DFT (r2SCAN) run on InSb, uniaxial [111] strain of +1.2% finished: volume = 35 Å³ per atom [lab value: unstrained InSb (F-43m): volume 33.98 Å³/atom (diffraction)]
DFT (r2SCAN) run on Ga2TeS (R-3m), +0.5% biaxial strain in the (10-10) plane finished: theoretical band gap = 0.0 eV